With PET-OMAD-S (machine-learned potential), we obtain for TiW5 (C2/m, no. 12) a ΔE_f of -0.07 eV per atom. Calculations on NiGe (C2/m, no. 12) with PET-OMat-S (machine-learned potential) yield a cell volume per atom of 13.8 Å³/atom. Experimentally, NiGe (Pnma) has a volume of 13.40 Å³/atom (diffraction). With GW (G0W0@PBEsol), we obtain for TiSiC2 (P63mc) (on the lattice of HfSiC2) a calculated band gap E_g of 1.66 eV. Calculations on cubic antiperovskite Ca3GeO (at 4 GPa) with HSE06 yield a lattice constant a of 4.635 Å, a ρ of 3.484 g/cm^3, a mean distance to the closest neighbouring atom of 2.509 Å, a d_min(O–first shell) of 2.317 Å, a distance from O to its farthest first-shell neighbor of 2.317 Å and a ΔV/V of -5.515 %. As measured, Ca3GeO (Pm-3m) at ambient pressure has a = 4.728 Å (diffraction). Calculations on Nb3TeCl7 (P3m1) with RS-DDH yield a calculated lowest direct bandgap of 1.758 eV. Calculations on Ca4RhGa3 (Pmm2, no. 25) with r²SCAN yield a distance from Ca to its farthest first-shell neighbor of 3.323 Å. Calculations on HfRh5 (Cmmm, no. 65) (+1.5% (100) biaxial strain) with r²SCAN yield a cell volume per atom of 14.8 Å³/atom. With SevenNet-l3i5 (machine-learned potential), we obtain for Sc2W2BC2 (P1, no. 1) (under biaxial strain of +1.6% in the (001) plane, other dimensions fixed) a strain energy of 8.477 meV/atom and a half-trace of the in-plane stress tensor (compression negative) of 5.990 GPa. Calculations on RuIn3 (P4_2/mnm, no. 136) ([100] axis strained uniaxially by -0.8%) with MACE-MPA-0 (machine-learned potential) yield a strain energy of 0.533 meV/atom and a uniaxial stress σ (positive in tension) of -0.932 GPa. Calculations on VCr2AlB4 (Pmmm) with SevenNet-l3i5 (machine-learned potential) yield a ΔE_f of -0.60 eV per atom. With HLE17, we obtain for Zn3SeTe2 (C222) (-1.5% biaxial strain in the (001) plane) an electron effective mass of 0.10 m_e. With r2SCAN+SOC, we obtain for Nb6Mg3Ag (Amm2, no. 38) a ΔE_f of 0.13 eV per atom.